{"compound": "GeSi3", "space_group": "P21/m", "system": "at 1.5 GPa", "method": "r2SCAN", "calculated band gap [eV]": 0.47}
{"compound": "W2SnMoSe4Te4", "space_group": "Cm", "method": "rev-vdW-DF2", "electronic density of states near the Fermi level (within about 0.4 eV) [states/eV per atom]": 0.237}
{"compound": "indium gallium aluminum phosphide InGaAlP3", "space_group": "P3m1", "method": "PBE+D3", "formation enthalpy [eV per atom]": -0.43}
{"compound": "strontium titanium bismuth oxide Sr2TiBiO6", "space_group": "P4/mmm", "method": "PBE", "formation enthalpy [eV per atom]": -2.37}
{"compound": "TlGaPAs", "space_group": "Pmm2", "system": "+1% uniaxial strain along [001]", "method": "PBEsol", "remark": "without LO-TO splitting", "top zone-centre optical mode [cm-1]": 310}
{"compound": "calcium magnesium iodide CaMg2I6", "system": "2D form", "method": "PBEsol", "calculated band gap [eV]": 3.58}
{"compound": "rutile (titanium dioxide)", "method": "PBEsol", "calculated band gap [eV]": 1.80, "experiment": "band gap 3.0 eV (rutile, bulk)"}
{"compound": "Co2Pt2SiGe", "space_group": "P-6m2", "method": "PBE", "magnetic moment per atom [Bohr magnetons per atom]": 0.38}
{"compound": "intermetallic Ru2RhCo", "space_group": "Pmm2", "system": "+3% biaxial strain in the (001) plane", "method": "PBEsol", "volume per atom [A^3/atom]": 13.2}
{"compound": "Zn4Se3Te", "space_group": "P3m1", "method": "SevenNet-0+D3(BJ) (machine-learned potential)", "elastic stiffness c44 [GPa]": 16.25}
{"compound": "Bi2OS2", "space_group": "P4/nmm", "method": "r2SCAN+D3(BJ)", "calculated band gap [eV]": 1.10, "experiment": "band gap 0.99 eV (tetragonal layered, CeOBiS2 type, powder, diffuse reflectance)"}
{"compound": "cubic cesium cadmium bromide", "method": "LDA", "bulk modulus B0 [GPa]": 34}
{"compound": "Ta3Co3Ge2Si", "space_group": "P-6", "method": "PBEsol", "mass per unit volume [g/cm3]": 12.20, "nearest-neighbor distance averaged over all atoms [Å]": 2.425, "lattice constant a [Å]": 6.197, "cell length c [Å]": 3.656, "average Ta-site bond length (15 nearest neighbors) [Å]": 2.867}
{"compound": "CuGaSeTe", "space_group": "I212121", "method": "PBEsol+D3", "formation enthalpy [eV per atom]": -0.25}
{"compound": "silica (SiO2)", "space_group": "P6_222", "system": "+1% biaxial strain in the (0001) plane", "method": "PBE", "lattice constant a [Å]": 5.158, "cell length c [Å]": 5.521, "mass per unit volume [g/cm3]": 2.353, "nearest-neighbor distance averaged over all atoms [Å]": 1.626, "shortest bond length from O to its first coordination sphere [Å]": 1.626, "distance from oxygen to the furthest atom in its first coordination sphere [Å]": 1.626, "experiment": "unstrained SiO2 (high quartz, P6222): a = 4.999, c = 5.457 Å (high-temperature form); unstrained SiO2 (β-quartz, P6222): density 2.533 g/cm³"}
{"compound": "sodium bismuth telluride NaBiTe2", "space_group": "P4/mmm", "method": "PBE", "electronic density of states near the Fermi level (within about 0.2 eV) [states/eV per atom]": 0.231}
{"compound": "indium scandium oxide InScO3", "space_group": "P6_3/mmc", "system": "on the lattice of InGaO3", "method": "PBE", "remark": "doubtful", "directionally averaged hole effective mass (harmonic mean) [m_0]": 1.296}
{"compound": "Ta2NbP3", "space_group": "P-62m", "method": "SevenNet-l3i5 (machine-learned potential)", "modulus of rigidity (Hill average) [GPa]": 122.3, "Young's modulus E in the Hill approximation [GPa]": 304.5, "VRH Poisson's ratio": 0.245, "longitudinal sound speed in the polycrystalline material [km/s]": 6.183, "transverse sound velocity vt of the polycrystalline aggregate [km/s]": 3.593, "θD from elastic constants [K]": 471.0}
{"compound": "cesium potassium tin chloride CsKSnCl6", "space_group": "F-43m", "system": "-2.4% uniaxial strain along [001], other dimensions held", "method": "WC", "conduction-band effective mass [m_0]": 0.58}
{"compound": "MoSSe", "system": "2D form, -0.8% uniaxial strain in its plane, at right angles to a shortest lattice vector", "method": "LDA", "remark": "doubtful", "conduction-band effective mass [m_0]": 0.68}
{"compound": "sodium lanthanum lead oxide NaLaPb2O6", "space_group": "P4/mmm", "method": "PBEsol", "volume per atom [A^3/atom]": 14.9}
{"compound": "intermetallic LaMnGa2", "space_group": "P4/mmm", "method": "MACE-MPA-0 (machine-learned potential)", "volume per atom [A^3/atom]": 20.2}
{"compound": "TiOsP", "space_group": "P-62m", "system": "-1% biaxial strain in the (10-10) plane", "method": "PBEsol", "remark": "doubtful: the average over energy may be far from the value at the Fermi level itself, and can even change the other way", "electronic density of states near the Fermi level (within about 0.2 eV) [states/eV per atom]": 0.708}
{"compound": "LaHfNO2", "space_group": "Pmma", "system": "at 3 GPa", "method": "r2SCAN", "calculated lowest direct bandgap [eV]": 1.707, "experiment": "LaHfNO2 (Pnma) at ambient pressure: band gap 3.35 eV"}
{"compound": "indium gallium aluminum antimonide In3GaAl2Sb6", "space_group": "P-4m2", "system": "+1% biaxial strain in the (001) plane", "method": "PW91", "calculated lowest direct bandgap [eV]": 0.228}
{"compound": "HfSSe", "space_group": "P2/m", "system": "+0.5% uniaxial strain along [001]", "method": "PET-OMat-S+D3(BJ) (machine-learned potential)", "volume per atom [A^3/atom]": 23.1}
{"compound": "chalcopyrite copper gallium sulfide", "method": "TASK", "calculated lowest direct bandgap [eV]": 1.882, "experiment": "band gap 2.44 eV (chalcopyrite)"}
{"compound": "wurtzite InSb", "space_group": "P63mc", "system": "+1% biaxial strain in the (11-20) plane", "method": "revPBE+D3(BJ)", "remark": "without LO-TO splitting", "top zone-centre optical mode [cm-1]": 179, "experiment": "unstrained InSb (F-43m): highest zone-centre phonon 179.5 cm⁻¹ (300 K, THz-TDS and far-FTIR reflectivity)"}
{"compound": "γ-Si3N4", "space_group": "Fd-3m", "method": "PBEsol", "low-frequency dielectric constant": 12.6, "experiment": "Si3N4 (amorphous): static permittivity 7.5"}
{"compound": "cesium zinc tin selenide Cs6ZnSnSe6", "space_group": "Cm", "system": "on the lattice of Cs6ZnSnS6", "method": "PBE0@PBE", "calculated band gap [eV]": 3.35}
{"compound": "tetrataenite (NiFe)", "system": "+1% biaxial strain in the (001) plane", "method": "CHGNet 0.3.0 (machine-learned potential)", "remark": "without LO-TO splitting", "top zone-centre optical mode [cm-1]": 154}
{"compound": "LiCuSb", "space_group": "P63mc", "method": "SCAN", "electronic density of states near the Fermi level (within about 0.2 eV) [states/eV per atom]": 0.440}